DFT results

Experiment gives Bi2Te2S (R-3m) a band gap of 0.22 eV (polycrystal, from the Seebeck coefficient against temperature). With PBE0+SOC, we obtain for Bi2Te2S [P-1] (remark: doubtful) a calculated widest gap near the Fermi level of 0.682 eV and a calculated gap between filled and empty levels of 0.682 eV.

Calculations on the (11-20) surface of MgYbGa4 [P-6m2] (10.9 Å film) with HSE12s yield a calculated band gap of 0.00 eV.

With HSE06, we obtain for Cd2AgCu3Si2S4Te4 [C2] a formation energy of -0.41 eV per atom.

With MACE-MPA-0 (machine-learned potential), we obtain for the (100) surface of PbAgSeF [P4/nmm] (6.1 Å slab) a surface energy of 0.38 J/m².

With r2SCAN, we obtain for the (10-10) surface of SnRh3 [P6_3/mmc] (9.6 Å slab) a surface energy of 1.44 J/m².

Calculations on the point defect Sn_As (site 1 of 3) in In6NP2As3 [P1] (1 of 12 replaced) with r²SCAN+D3(BJ) (remark: doubtful) yield a substitution energy of 1.95 eV.

Calculations on Y2GeSb [Cmcm] with PET-OMAD-S (machine-learned potential) yield a volume of 25.3 Å³ per atom.

Calculations on the neutral point defect Vac_Ag in AgRhCa2N [P4/mmm] (pure-element reservoirs, 30-atom supercell) with HSE06 (remark: doubtful: it includes the strain energy of another functional's geometry) yield a formation energy of 0.44 eV.

Calculations on AlIn4AgTe8 [P-42m] with PET-OMat-S (machine-learned potential) yield an elastic constant C44 of 14.10 GPa and a Poisson's ratio (Hill average) of 0.266.

Calculations on the point defect Mo_P in CuPN2 [I-42d] (10% Mo-doped) with r2SCAN yield a lattice constant a of 4.461 Å, a lattice constant c of 7.915 Å, a mean distance from the doped site to its 4 nearest neighbours of 1.934 Å and a change in volume per atom of 2.898 %.

With SG4, we obtain for Cu3Ir [P4/nmm] a density of states within about 0.2 eV of the Fermi level of 0.437 states/eV per atom.

Calculations on the (110) surface of TiIrCuAl [F-43m] (6.4 Å film) with vdW-DF-cx yield a work function of 4.09 eV.

Calculations on the neutral point defect Zr_Ni (site 4 of 4) in Ni9FeZr2 [P4/mmm] (supercell size: 48 atoms) with PBEsol yield a density of states within about 0.4 eV of the Fermi level of 0.519 states/eV per atom, a spin polarisation near the Fermi level of -27.59 %, a net spin moment of the cell of 16.61 μB and a largest spin moment on one atom of 2.982 μB.

Calculations on the neutral point defect Vac_Sr (3-fold site) in Zn2Sr2Sb2O [P6_3/mmc] (supercell size: 42 atoms) with B1WC (remark: doubtful: a hybrid seldom loses a moment, so this one has probably kept a false state from its start) yield a calculated widest gap near the Fermi level of 0.852 eV, a calculated gap between filled and empty levels of 0.000 eV, a net spin moment of the cell of 0.000 μB and a largest spin moment on one atom of 0.000 μB.

With PET-OMat-S (machine-learned potential), we obtain for the (010) surface of Ru2WV3 [Cmmm] (6.4 Å slab) a surface energy of 2.89 J/m².

Calculations on the (11-20) surface of Al2Mo4WTa [R-3m] (8.9 Å slab) with PBEsol yield a density of states within about 0.2 eV of the Fermi level of 0.974 states/eV per atom.

Calculations on the (100) surface of InK3Br4 [I4/mmm] (6.5 Å slab) with PBEsol yield an electron affinity of 1.60 eV.

With MACE-MPA-0 (machine-learned potential), we obtain for VZnMgO4 [Imma] (remark: doubtful: the cell and its end members may not have kept one structure) an energy of mixing from Mg2VO4 and Zn2VO4 in the Fd-3m structure of -3.027 meV/atom.

With PBEsol, we obtain for Pt2ThSi2 [Fmmm] a bulk modulus of 176 GPa.

With HISS, we obtain for the (010) surface of Ni3Fe2Mn [Amm2] (3.4 Å slab) (remark: doubtful: it includes the strain energy of another functional's geometry) a surface energy of 1.31 J/m².

Calculations on TiCdCs2O4 [I-4] with mBJ yield a median energy of the optical transitions of 9.180 eV.

Calculations on the neutral point defect Vac_F (site 3 of 3) in K2H2FeOF5 [C2/c] (supercell size: 44 atoms) with r²SCAN+rVV10 yield a calculated widest gap near the Fermi level of 2.203 eV and a calculated gap between filled and empty levels of 0.000 eV.

With BEEF-vdW, we obtain for the (010) surface of ordered InP0.4Sb0.6 [Immm] (8.7 Å slab) a work function of 4.74 eV.

With PBEsol, we obtain for O substituting for N (next to 1 Li, 1 Nb and 4 Sc) in LiSc2NbN4 [Fmm2] (1 in 16) a substitution energy of -2.85 eV.